DFT-r2SCAN predicts that a (101)-oriented surface of Fe4 Ni1 Pt5 in P4/mmm, No. 123 (10.6-Å-thick slab) has a surface formation energy of 2.10 J m⁻². BEEF-vdW gives a neutral molybdenum-on-aluminum antisite in Al2 Mo1 Ti3 in P$\bar{3}$m1, No. 164 (54-atom host supercell) a D(E) averaged from about 0.4 eV below to about 0.4 eV above E$_{F}$ of 0.614 states/eV per atom. N12 gives a (11$\bar{2}$0)-oriented surface of C2 Ge1 In1 Ti4 in P$\bar{6}$m2, No. 187 (4.6-Å-thick slab) a D(E) averaged from about 0.2 eV below to about 0.2 eV above E$_{F}$ of 0.692 states/eV per atom. AM05 predicts that a (11$\bar{2}$0)-oriented surface of Cu1 Ga1 La1 Pd1 in R3m, No. 160 (4.3-Å-thick slab) has a D(E) averaged from about 0.2 eV below to about 0.2 eV above E$_{F}$ of 0.925 states/eV per atom. HSE03 gives a (010)-oriented surface of F1 In1 O3 Se1 in P2$_{1}$/m, No. 11 (10.2-Å-thick slab) a VBM depth below vacuum of 7.74 eV. r²SCAN+D3(BJ) gives Al1 Ti4 in Imma, No. 74 a D(E) averaged from about 0.2 eV below to about 0.2 eV above E$_{F}$ of 1.100 states/eV per atom. HISS predicts that Al1 La1 Zn1 in Pnma, No. 62 has a D(E) averaged from about 0.4 eV below to about 0.4 eV above E$_{F}$ of 0.379 states/eV per atom. PET-OMat-S (machine-learned potential) predicts that Cu1 Ir4 Ni5 Pt4 in P$\bar{1}$, No. 2 has a G$_{Hill}$ of 99.77 GPa, a VRH-averaged elastic modulus E of 262.2 GPa, a largest normal-mode wavenumber at the simulation cell's Brillouin-zone center of 249.1 cm-1, an energy of mixing ΔE$_{mix}$ (reference states: Ir$_{2}$Pt$_{2}$Cu$_{3}$ and Ir$_{2}$Pt$_{2}$Ni$_{3}$, both in space group C2/m) of -4.967 meV per atom, a Poisson's ratio (Voigt–Reuss–Hill average) of 0.314 and a longitudinal sound speed in the polycrystalline material of 4.680 km s⁻¹. DFT-r2SCAN gives N substituting for O in Li8NbO6 in R-3 (8.33% N) a lattice parameter along the a axis of 5.425 Å, a c-axis length of 15.28 Å, an average nearest-neighbor distance at the 7-coordinate dopant site of 2.043 Å and a ΔV/V (per-atom volumes) of 0.596 %. rVV10 gives a sheet of MnSnS4 in P2/m (3 layers) a work function φ of 6.22 eV. PET-OMat-S (machine-learned potential) gives a (101)-oriented surface of Cu1 Rh5 in P4/mmm, No. 123 (10.4-Å-thick slab) a surface formation energy of 2.18 J m⁻². DFT-HSE06 predicts that silicon-site tin in N2 Si1 in Pa$\bar{3}$, No. 205 (1 out of 16) has an energy of substitution of 5.13 eV. DFT-r2SCAN predicts that NbAs$_{2}$ (niobium diarsenide) in C2/m, No. 12 has a volume per atom of 18.2 Å^3/atom. When it is measured, the volume is 18.01 Å³/atom (295 K, diffraction). optPBE-vdW predicts that copper-site tellurium in T′-lanthanum cuprate (1 out of 5) (remark: doubtful: the average over energy may be far from the value at the Fermi level itself, and can even change the other way) has a D(E) averaged from about 0.4 eV below to about 0.4 eV above E$_{F}$ of 0.185 states/eV per atom. WC gives Ti4Fe3RuAl8 in P-43m (remark: doubtful: it includes the strain energy of another functional's geometry) a ΔE$_{f}$ of -0.42 eV per atom. HSEsol predicts that a (111)-oriented surface of In2 Mg6 N1 in Fm$\bar{3}$m, No. 225 (5.1-Å-thick slab) (remark: doubtful) has a D(E) averaged from about 0.2 eV below to about 0.2 eV above E$_{F}$ of 0.418 states/eV per atom. DFT-HSE06 gives a neutral O vacancy in CdCoC2O6 in R-3 (40-atom cell, from the pure elements) an E$_{form}$ of 4.56 eV. MS-B86bl gives niobium-site titanium in ordered LiTa$_{0.5}$Nb$_{0.5}$O$_{3}$ in P4mm, No. 99 (1 out of 4) a calculated largest spacing between adjacent energy levels near the Fermi level of 2.119 eV and a calculated energy of the lowest unoccupied state relative to the highest occupied state of 0.000 eV. DFT-PBEsol gives a (100) slab of Rh1 Sr1 Zn1 (thickness ≈ 9 Å, indices referred to the ordered cell, Co substituted for the outermost Rh) (remark: doubtful) a D(E) averaged from about 0.2 eV below to about 0.2 eV above E$_{F}$ of 0.572 states/eV per atom. r²SCAN+SOC gives a (100)-oriented surface of Bi2 Br2 Mg1 Mn1 S4 in C2/m, No. 12 (12.5-Å-thick slab) (remark: not the ground state) a net spin moment of 0.50 μ_B/atom. DFT-r2SCAN predicts that gallium-site lead (next to 1 As and 3 Sb) in As1 Ga2 In5 Sb6 in Cm, No. 8 (1 out of 6) has a lattice parameter along the a axis of 7.873 Å, a unit-cell parameter b of 4.546 Å, a c-axis length of 25.96 Å, an average nearest-neighbor distance at the 4-coordinate dopant site of 2.920 Å and a ΔV/V (per-atom volumes) of 1.796 %. DFT-PBEsol predicts that Ni10HgAu in C2/m has a ρ of 11.67 g/cm³, an average nearest-neighbor distance of 2.465 Å, a lattice parameter along the a axis of 7.225 Å, a unit-cell parameter b of 7.215 Å, a c-axis length of 5.669 Å and a β angle of the conventional unit cell of 108.6 degrees. DFT-PBEsol predicts that a neutral titanium vacancy in Ti1 V2 in Fd$\bar{3}$m, No. 227 (Ti-rich environment, 24 atoms per supercell) has an E$_{form}$ of 3.37 eV. GFN1-xTB (tight binding) predicts that a neutral molybdenum interstitial in Mo2 Nb1 Re1 S8 in Pmm2, No. 25 (24-atom host supercell) (remark: doubtful: the cells may differ in a second way, such as a distortion that only some of them made, so their differences needn't come from the stated change) has a D(E) averaged from about 0.4 eV below to about 0.4 eV above E$_{F}$ of 0.484 states/eV per atom.